Simulation summary

crystal, space group, system, functional, remark, result, experimental value
GeTa, F-43m, -, DFT-LDA, -, density of states within about 0.2 eV of the Fermi level 0.829 states/eV per atom; mean Fermi velocity 3.847 10⁵ m/s, -
OsRb3S4, I4/mmm, -, GGA-PBEsol, -, density of states within about 0.2 eV of the Fermi level 0.723 states/eV per atom; spin polarisation near the Fermi level 30.87 %; largest spin moment on one atom 0.405 μB, -
CoNi3Al4, P4/mmm, -, HSE, -, density of states within about 0.2 eV of the Fermi level 0.213 states/eV per atom; spin polarisation near the Fermi level 0.43 %; largest spin moment on one atom 1.462 μB, -
Co3Hf2NiSi4, C222, -, GGA-PBEsol, -, density of states within about 0.2 eV of the Fermi level 0.603 states/eV per atom; shear modulus (Hill average) 103.8 GPa; Young's modulus (Hill average) 265.7 GPa; Poisson's ratio (Hill average) 0.280; longitudinal speed of sound in a polycrystal 6.152 km/s; transverse speed of sound in a polycrystal 3.400 km/s, -
Pt4W, I4/m, -, DFT-LDA, -, density of states within about 0.2 eV of the Fermi level 0.844 states/eV per atom, -
YPt2B2C, I4/mmm, +1% uniaxial strain along [001], HISS+SOC, -, density of states within about 0.2 eV of the Fermi level 0.263 states/eV per atom, -
C5CrMo2W2, Amm2, (001)-plane biaxial strain: -4.5%, DFT-LDA, -, density of states within about 0.2 eV of the Fermi level 0.204 states/eV per atom, -
AgCu3Zn4, P4/mmm, +0.75% strain applied along the [001] axis, GGA-PBEsol, -, density of states within about 0.2 eV of the Fermi level 0.254 states/eV per atom, -
vanadium monoselenide, P63/mmc, (0001)-plane biaxial strain: +2%, r²SCAN, "not the ground state; doubtful: the average over energy may be far from the value at the Fermi level itself, and can even change the other way", density of states within about 0.2 eV of the Fermi level 0.095 states/eV per atom, -
MoSnV2, Ama2, "ε_biax = +1.5% in the (010) plane, all other strains zero", r²SCAN, "doubtful: the average over energy may be far from the value at the Fermi level itself, and can even change the other way", density of states within about 0.2 eV of the Fermi level 0.534 states/eV per atom, -
Fe3In, P63/mmc, parallel spin configuration, rev-vdW-DF2, -, density of states within about 0.2 eV of the Fermi level 0.624 states/eV per atom; spin polarisation near the Fermi level -41.83 %; largest spin moment on one atom 2.248 μB, -
Fe4MnV5, P4/mmm, -, rVV10, -, density of states within about 0.2 eV of the Fermi level 1.175 states/eV per atom; shear modulus (Hill average) 75.84 GPa; Young's modulus (Hill average) 203.6 GPa; elastic constant C11 313.3 GPa; elastic constant C12 164.0 GPa; elastic constant C13 172.1 GPa, -
Pd2V, Immm, "ε_biax = +2% in the (010) plane, all other strains zero", r2SCAN+SOC, -, density of states within about 0.2 eV of the Fermi level 0.863 states/eV per atom; mean Fermi velocity 3.837 10⁵ m/s, -
TaTiW4, C2/m, +1.6% strain applied along the [010] axis, vdW-DF2, -, density of states within about 0.2 eV of the Fermi level 0.689 states/eV per atom, -
Ga3SbN2As2, Pm, -, r²SCAN, -, density of states within about 0.2 eV of the Fermi level 0.026 states/eV per atom, -
Y2TiNiSi2, P-4m2, -, revTPSS, -, density of states within about 0.2 eV of the Fermi level 0.939 states/eV per atom; spin polarisation near the Fermi level -19.16 %; largest spin moment on one atom 0.214 μB, -
Hf2NiSi2, C2/m, "ε_biax = +2.4% in the (001) plane, all other strains zero", AM05, -, density of states within about 0.2 eV of the Fermi level 0.535 states/eV per atom, -
Fe2Mn3Pt, P-3m1, (0001)-plane biaxial strain: -1.2%, DFT-LDA, -, density of states within about 0.2 eV of the Fermi level 1.020 states/eV per atom; spin polarisation near the Fermi level 61.90 %; largest spin moment on one atom 2.458 μB, -
PdNb2Te6, C2/m, -3% uniaxial strain along [010], r²SCAN, -, density of states within about 0.2 eV of the Fermi level 0.219 states/eV per atom, -
Ga2LaPt, Cmmm, (010)-plane biaxial strain: -1.5%, GGA-PBEsol, -, "density of states within about 0.2 eV of the Fermi level 0.556 states/eV per atom; energy relative to the unstrained cell 5.884 meV/atom; mean in-plane stress, positive in tension -2.957 GPa", -
Co2Cu2Fe3, C2/m, -, DFT-LDA, -, density of states within about 0.2 eV of the Fermi level 0.914 states/eV per atom; spin polarisation near the Fermi level -42.48 %; largest spin moment on one atom 2.442 μB, -
Ag6BiIn2Sb, P-6m2, -, r²SCAN, -, density of states within about 0.2 eV of the Fermi level 0.365 states/eV per atom, -
NbRu2Al, P4/mmm, "-1.5% biaxial strain in the (100) plane, other dimensions held", DFT-LDA, -, density of states within about 0.2 eV of the Fermi level 0.310 states/eV per atom; mean Fermi velocity 4.594 10⁵ m/s, -
Ag2CoLa4, C2/m, under an applied pressure of 4 GPa, GGA-PBEsol, -, density of states within about 0.2 eV of the Fermi level 0.948 states/eV per atom, -
AlMo5Ti, Fmm2, under an applied pressure of 6 GPa, HSE, -, density of states within about 0.2 eV of the Fermi level 0.522 states/eV per atom, -
MoOsTa2, Fm-3m, same cell size and shape as Ta2MoFe, GGA-PBEsol, -, density of states within about 0.2 eV of the Fermi level 0.284 states/eV per atom; mean Fermi velocity 5.039 10⁵ m/s; shear modulus (Hill average) 170.1 GPa; Young's modulus (Hill average) 441.9 GPa; elastic constant C11 642.6 GPa; elastic constant C12 227.3 GPa, -
AgIn6Sb, P4/mmm, -, MS0, -, density of states within about 0.2 eV of the Fermi level 0.435 states/eV per atom, -
hcp Co, P63/mmc, -1.6% uniaxial strain along [1-100], GGA-PBEsol, -, "density of states within about 0.2 eV of the Fermi level 0.856 states/eV per atom; spin polarisation near the Fermi level -62.45 %; largest spin moment on one atom 1.552 μB; energy relative to the unstrained cell 2.868 meV/atom; uniaxial stress, positive in tension -5.318 GPa", "unstrained Co (P63/mmc): ordered moment = 1.71 μB (powder, for Co)"
CoGeMn, P63/mmc, -2.25% strain applied along the [11-20] axis, DFT-LDA, -, density of states within about 0.2 eV of the Fermi level 0.740 states/eV per atom; spin polarisation near the Fermi level -10.72 %; largest spin moment on one atom 2.819 μB, "CoGeMn (hexagonal Ni2In-type, P63/mmc): ordered moment = 2.4 μB (for Mn, NMR)"
GeP2Pb, I-42d, -, WC, -, density of states within about 0.2 eV of the Fermi level 0.046 states/eV per atom, -
Co4Pt3Mn2, C2/m, "-3.6% biaxial strain in the (001) plane, other dimensions held", GGA-PBEsol, doubtful, "density of states within about 0.2 eV of the Fermi level 1.199 states/eV per atom; spin polarisation near the Fermi level 32.23 %; largest spin moment on one atom 2.467 μB; energy relative to the unstrained cell 4.355 meV/atom; mean in-plane stress, positive in tension -14.50 GPa", -
AlCo3Ti2, R-3m, -, WC, -, density of states within about 0.2 eV of the Fermi level 0.930 states/eV per atom, -